DFT results

AuBa in Pnma, no. 62 by r2SCAN -> bulk modulus 34 GPa
rutile TiO2 by r2SCAN -> bulk modulus 235 GPa; vs expt.: bulk modulus 206 GPa (rutile)
cubic perovskite CsCaCl3 in Pm-3m by r2SCAN+rVV10 -> bulk modulus 30 GPa; vs expt.: bulk modulus 25.3 GPa (cubic perovskite, 290 K, high-pressure neutron powder diffraction)
half-Heusler FeTiSb by r2SCAN -> bulk modulus 102 GPa
PtRuV2 in Cmmm, no. 65 by r2SCAN -> bulk modulus 244 GPa
Cu6La5 in Cmmm, no. 65 by r2SCAN -> bulk modulus 50 GPa
Ca3SiBr2 in C2/m by r2SCAN+rVV10 -> bulk modulus 29 GPa
CdRb2F4 in I4/mmm, no. 139 by r2SCAN -> bulk modulus 44 GPa
monoclinic TaBiBa2O6 by r2SCAN -> bulk modulus 137 GPa
Hf3C2O in C2/m by r2SCAN -> bulk modulus 231 GPa
Cr4Li3O8 in R-3m, no. 166 by r2SCAN+U -> bulk modulus 120 GPa
AuSrO2 in C2/m, no. 12 by r2SCAN -> bulk modulus 92 GPa
SnZnZr6 in Pm-3, no. 200 by r2SCAN -> bulk modulus 102 GPa
ordered CuIn0.5Al0.5S2 in I-4, no. 82 by r2SCAN -> bulk modulus 80 GPa
ZnLi2SiTe4 in I-4, no. 82 by r2SCAN+rVV10 -> bulk modulus 32 GPa
forsterite (Mg2SiO4) in Pnma by r2SCAN -> bulk modulus 132 GPa; vs expt.: bulk modulus 129 GPa